First-principles data

PBEsol gives Cu2NF in No. 115 (at 5 GPa) an a of 2.813 Å, a c-axis length of 5.565 Å, a crystal density of 6.037 g/cm3 and a ⟨d_NN⟩ of 1.917 Å.
PBEsol gives GeSiO4 in No. 113 (-1% biaxial strain in the (001) plane) an a of 4.262 Å, a c-axis length of 5.614 Å, a crystal density of 5.364 g/cm3, a ⟨d_NN⟩ of 1.795 Å, a shortest O nearest-neighbour distance of 1.780 Å and a longest O bond length in the first coordination shell of 1.881 Å.
PBE gives InGaAl2N4 in P3m1 (-1% biaxial strain in the (0001) plane) an a of 3.218 Å, a c-axis length of 10.72 Å, a crystal density of 5.087 g/cm3, a ⟨d_NN⟩ of 1.937 Å, a shortest Al nearest-neighbour distance of 1.877 Å and a longest Al bond length in the first coordination shell of 1.945 Å.
PBE+U predicts that Mn3TiBa4O12 in No. 65 has an a of 8.006 Å, a unit cell dimension b of 15.83 Å and a c-axis length of 4.041 Å.
PBE predicts that ZrTa4C5 in C2/m (+1.2% biaxial strain in the (001) plane) has an a of 10.73 Å, a unit cell dimension b of 3.233 Å, a c-axis length of 7.803 Å, a crystal density of 12.37 g/cm3, a ⟨d_NN⟩ of 2.240 Å and a shortest Zr nearest-neighbour distance of 2.298 Å.
PBE gives AgNaCl2 in No. 166 an a of 4.037 Å, a c-axis length of 19.21 Å, a crystal density of 3.708 g/cm3 and a ⟨d_NN⟩ of 2.820 Å.
r2SCAN gives ZrMoS4 in No. 65 an a of 8.497 Å, a unit cell dimension b of 8.583 Å, a c-axis length of 3.455 Å, a crystal density of 4.157 g/cm3, a ⟨d_NN⟩ of 2.431 Å and a shortest Mo nearest-neighbour distance of 2.396 Å.
PBEsol gives 14H-SiC (-1.2% biaxial strain in the (0001) plane) an a of 3.048 Å, a c-axis length of 35.40 Å, a crystal density of 3.273 g/cm3, a ⟨d_NN⟩ of 1.872 Å, a shortest C nearest-neighbour distance of 1.871 Å and a longest C bond length in the first coordination shell of 1.893 Å. In the lab, unstrained SiC (P3m1) shows a = 3.08, c = 35.277 Å (diffraction). In the lab, unstrained SiC (phase not stated) shows a density of 3200 kg/m³ (filament).
PBE+D3(BJ) gives β-GaSe in P63/mmc (-2.4% biaxial strain in the (0001) plane) an a of 3.687 Å, a c-axis length of 16.16 Å, a crystal density of 5.193 g/cm3, a ⟨d_NN⟩ of 2.453 Å, a shortest Ga nearest-neighbour distance of 2.447 Å and a longest Ga bond length in the first coordination shell of 2.458 Å. In the lab, unstrained GaSe (hexagonal, P63/mmc) shows a = 3.755, c = 15.94 Å and a density of 5.03 g/cm³.
PBEsol predicts that CdMnSSe in R3m (+1% biaxial strain in the (0001) plane) has an a of 3.815 Å, a c-axis length of 18.54 Å, a crystal density of 5.935 g/cm3, a ⟨d_NN⟩ of 2.639 Å, a shortest S nearest-neighbour distance of 2.577 Å and a longest S bond length in the first coordination shell of 2.727 Å.
PBEsol gives Ni3Co3FeGe in No. 99 an a of 3.515 Å, a c-axis length of 6.952 Å, a crystal density of 9.305 g/cm3, a ⟨d_NN⟩ of 2.449 Å, a shortest Ge nearest-neighbour distance of 2.485 Å and a longest Ge bond length in the first coordination shell of 2.501 Å.
PBEsol predicts that ZnNi2O4 in Fd-3m has an a of 8.159 Å, a crystal density of 6.036 g/cm3 and a ⟨d_NN⟩ of 1.939 Å.
PBEsol predicts that CoPt2CrO4 in No. 2 (+2.4% biaxial strain in the (010) plane) has an a of 2.896 Å, a unit cell dimension b of 4.791 Å, a c-axis length of 6.381 Å, a crystal density of 11.01 g/cm3, a ⟨d_NN⟩ of 1.953 Å and a shortest Co nearest-neighbour distance of 1.925 Å.
PBEsol predicts that Ga5InP3As3 in No. 6 (-1.5% uniaxial strain along [100]) has an a of 6.782 Å, a unit cell dimension b of 3.995 Å, a c-axis length of 9.762 Å, a crystal density of 4.905 g/cm3, a ⟨d_NN⟩ of 2.385 Å and a shortest Ga nearest-neighbour distance of 2.317 Å.
PBE gives PtHf4Si3 in No. 6 (+3% biaxial strain in the (001) plane) an a of 5.473 Å, a unit cell dimension b of 3.925 Å, a c-axis length of 6.872 Å, a crystal density of 11.17 g/cm3, a ⟨d_NN⟩ of 2.651 Å and a shortest Hf nearest-neighbour distance of 2.752 Å.
r2SCAN predicts that Si4GeSn3 in No. 8 (+1% uniaxial strain along [100]) has an a of 8.423 Å, a unit cell dimension b of 8.272 Å, a c-axis length of 5.894 Å, a crystal density of 4.376 g/cm3, a ⟨d_NN⟩ of 2.493 Å and a shortest Si nearest-neighbour distance of 2.425 Å.
PBEsol predicts that In3Ni2 in No. 164 (at 16 GPa) has an a of 4.187 Å, a c-axis length of 5.116 Å, a crystal density of 9.874 g/cm3, a ⟨d_NN⟩ of 2.535 Å, a shortest Ni nearest-neighbour distance of 2.526 Å and a longest Ni bond length in the first coordination shell of 2.826 Å. Experiment gives In3Ni2 (P-3m1) at ambient pressure a = 4.39 Å (experimental value quoted from a crystallographic compilation).
PBE+D3(BJ) gives ScSb3Se4Te2 in No. 160 (+0.5% biaxial strain in the (0001) plane) an a of 4.067 Å, a c-axis length of 57.34 Å, a crystal density of 5.952 g/cm3, a ⟨d_NN⟩ of 2.857 Å, a shortest Sb nearest-neighbour distance of 2.791 Å and a longest Sb bond length in the first coordination shell of 3.051 Å.
PBEsol predicts that a sheet of LiO4Br has an a of 4.408 Å, a ⟨d_NN⟩ of 1.703 Å and a thickness t measured between outermost atomic centres of 1.903 Å.
r2SCAN gives Sc2YLaO6 in No. 164 (-0.5% biaxial strain in the (0001) plane) an a of 3.647 Å, a c-axis length of 12.38 Å, a crystal density of 4.817 g/cm3, a ⟨d_NN⟩ of 2.118 Å, a shortest Y nearest-neighbour distance of 2.315 Å and a longest Y bond length in the first coordination shell of 2.315 Å.
PBE+U gives Cs2K4Mn2O5 in P42/mnm an a of 7.049 Å and a c-axis length of 12.14 Å.
PBEsol predicts that ReWO6 in No. 123 (at 12 GPa) has an a of 3.733 Å, a c-axis length of 7.468 Å, a crystal density of 7.436 g/cm3, a ⟨d_NN⟩ of 1.860 Å, a shortest W nearest-neighbour distance of 1.866 Å and a longest W bond length in the first coordination shell of 1.885 Å.
PBE+D3(BJ) predicts that Pt2SSe3 in No. 8 has an a of 11.53 Å, a unit cell dimension b of 3.723 Å, a c-axis length of 6.448 Å, a crystal density of 9.533 g/cm3, a ⟨d_NN⟩ of 2.469 Å and a conventional unit cell angle β of 123.9 degrees.
r2SCAN predicts that AlTi4C2As in No. 187 (+2% uniaxial strain along [1-100]) has an a of 3.166 Å, a c-axis length of 12.84 Å, a crystal density of 4.797 g/cm3, a ⟨d_NN⟩ of 2.287 Å, a shortest Ti nearest-neighbour distance of 2.127 Å and a longest Ti bond length in the first coordination shell of 2.173 Å.
PBE gives NiCoMo2P2 in No. 189 (-1% biaxial strain in the (0001) plane) an a of 5.750 Å, a c-axis length of 7.631 Å, a crystal density of 8.469 g/cm3, a ⟨d_NN⟩ of 2.267 Å, a shortest P nearest-neighbour distance of 2.172 Å and a longest P bond length in the first coordination shell of 2.438 Å.
PBE predicts that Cd7SSe2Te4 in Cm (+1.6% biaxial strain in the (001) plane) has an a of 32.90 Å, a unit cell dimension b of 4.601 Å, a c-axis length of 6.237 Å, a crystal density of 5.334 g/cm3, a ⟨d_NN⟩ of 2.716 Å and a shortest S nearest-neighbour distance of 2.585 Å.
PBE+D3(BJ) gives InS in No. 194 (started as P63/mmc) an a of 3.885 Å, a c-axis length of 16.15 Å, a crystal density of 4.622 g/cm3, a ⟨d_NN⟩ of 2.535 Å and a d_min(In–any atom) of 2.535 Å. Experimentally, InS (Pnnm) has a density of 5.18 g/cm³.
PBE gives Tm9V4P in P63/mmc an a of 8.998 Å and a c-axis length of 9.534 Å.
PBE predicts that TaFeBa2O6 in No. 123 (-2% biaxial strain in the (001) plane) (remark: not the ground state) has an a of 3.957 Å, a c-axis length of 8.705 Å, a crystal density of 7.400 g/cm3, a ⟨d_NN⟩ of 2.147 Å, a shortest Ta nearest-neighbour distance of 1.979 Å and a longest Ta bond length in the first coordination shell of 1.996 Å.
PBE+U gives SnFeP2O8 in No. 11 an a of 5.021 Å, a unit cell dimension b of 6.063 Å, a c-axis length of 10.09 Å and a conventional unit cell angle β of 91.00 degrees.
PBEsol predicts that Ni6PtFe in No. 123 has an a of 3.556 Å, a c-axis length of 7.077 Å, a crystal density of 11.19 g/cm3 and a ⟨d_NN⟩ of 2.471 Å.
PBE+D3(BJ) gives SbNbTe4 in No. 187 (at 2 GPa) an a of 3.605 Å, a c-axis length of 13.96 Å, a crystal density of 7.660 g/cm3, a ⟨d_NN⟩ of 2.905 Å, a shortest Sb nearest-neighbour distance of 3.030 Å and a longest Sb bond length in the first coordination shell of 3.030 Å.